DFT results

compound, space group, case, method, remark, result, lab value
Mg1 O8 Sn6 Zn1, -, free-standing 2D crystal, DFT (r2SCAN), -, computed band gap 3.05 eV, -
In4PAsSb2, R3m, "Si substituting for In (next to 3 P and 1 Sb), under -0.5% of biaxial strain in the (0001) plane, 6.25% Si", DFT-PBE, -, lattice constant a 4.471 Å; lattice constant c 43.82 Å; mean distance from the doped site to its 4 nearest neighbours 2.497 Å; change in volume per atom -1.045 %, -
Al2NP, P3m1, "(11-20) surface, 5.2 Å film", DFT-PBEsol, doubtful: it includes the strain energy of another functional's geometry, surface energy 0.81 J/m², -
SnSiGe2, P63mc, under +0.8% of biaxial strain in the (0001) plane (on the ordered crystal's own axes), DFT (r2SCAN), -, density of states within about 0.4 eV of the Fermi level 0.047 states/eV per atom, -
B1 N2 Sb1, P3m1, "Se_N defect (site 2 of 4), dopant: Se, 6.25%", r²SCAN+rVV10, -, density of states within about 0.4 eV of the Fermi level 0.187 states/eV per atom, -
FeIrMn2, Fm-3m, "neutral Ir-on-Mn antisite, 32-atom cell", LAK, -, density of states within about 0.4 eV of the Fermi level 0.960 states/eV per atom; spin polarisation near the Fermi level -9.93 %; net spin moment of the cell 79.1 μB; largest spin moment on one atom 3.588 μB, -
Ge2 Mg1 O6 Zn1, R3, -, DFT-PBE, -, bulk modulus 162 GPa, -
Pb4 S3 Sn1 Te2, Cm, "neutral V_Pb defect (site 1 of 4), 30-atom supercell, elemental reference states", rev-vdW-DF2, -, defect formation energy 1.81 eV, -
ordered HgS0.5Se0.5, P3m1, "neutral V_Se defect, biaxially strained by -3% in the (0001) plane, cell of 36 atoms", hybrid DFT (HSE06), -, computed widest gap near the Fermi level 1.018 eV; computed gap between filled and empty levels 1.018 eV, -
As1 In1 Mo6, Pm-3, "Ga_In defect, 1-in-4 replacement", DFT-PBEsol, -, density of states within about 0.4 eV of the Fermi level 0.518 states/eV per atom, -
bct tin, I4/mmm, "(100)-oriented surface, 11.9 Å thick layer", DFT-PBE, -, density of states within about 0.4 eV of the Fermi level 0.624 states/eV per atom, -
Mg2Zn3O5, R3m, "S substituting for O (site 2 of 5), 1 in 15", PBE0@PBE, -, computed widest gap near the Fermi level 3.260 eV; computed gap between filled and empty levels 3.260 eV, "Zn0.6Mg0.4O (alloy, wurtzite, P63mc): optical gap = 4.35 eV (film, 298 K, approximate, excitonic absorption edge, barrier layers, optical transmittance)"
Ti2CGe MAX phase, P63/mmc, "neutral Ti vacancy, 32-atom cell, from the pure elements", DFT-PBEsol, doubtful, defect formation energy 4.94 eV, -
In2MoO6, P42/mnm, -, PBEsol0, -, computed band gap 2.92 eV, -
Ag2 Cu1 In1, P3m1, -, DFT-PBEsol, -, lattice constant a 2.948 Å; lattice constant c 8.981 Å; density 9.680 g/cm³; mean distance to the nearest neighbour 2.739 Å; shortest distance between two atoms 2.664 Å, -
Al4 Ni3 Pt1, Cmmm, "(100)-oriented surface, 11.6 Å thick layer", DFT-PBEsol, -, work function 4.37 eV, -
lautite (CuAsS), -, "(001)-oriented surface, 8.0 Å thick layer", DFT (LDA), -, work function 4.95 eV, -
Na2PdAs2, Cmcm, "(100) surface, 12.0 Å film", HSE06@PBE, -, computed smallest direct gap 1.085 eV, -
Al1 Au1 Ga1, F-43m, "(110)-oriented surface, 10.8 Å thick layer", DFT-PBE, -, mean distance to the nearest neighbour 2.635 Å; distance between the film's outermost nuclei 9.055 Å; shortest distance between two atoms 2.595 Å, -
bismuth tellurochloride, P6_3mc, "neutral V_Te defect, +1.6% biaxial strain in the (0001) plane of the ordered structure, 24-atom supercell", PBE+D4, doubtful, computed widest gap near the Fermi level 0.738 eV, "BiTeCl (P63mc): band gap = 0.77 eV (an absorption edge that doping may raise slightly, at 5 K, by infrared transmission, on thin flakes)"
Ge2 Ni1 Pd2 Ru1, P-4m2, "Cd_Pd defect, 1-in-8 replacement", DFT-PBE, -, density of states within about 0.4 eV of the Fermi level 0.601 states/eV per atom, -
Mg1 Sc1 Si8 Zr6, C2, -, DFT-PBE, -, mean distance from Sc to its 7 nearest neighbours 2.805 Å; mean distance from Mg to its 7 nearest neighbours 2.843 Å, -
Ga1 In1 O3, R3c, "P_In defect, 1-in-8 replacement", MACE-MPA-0 (machine-learned potential), -, substitution energy 2.02 eV, -
cesium hexafluoroplatinate(IV), Fm-3m, "neutral V_Pt defect, periodic cell with 36 atoms", DFT-PBEsol, -, net spin moment of the cell 4 μB; largest spin moment on one atom 0.654 μB, -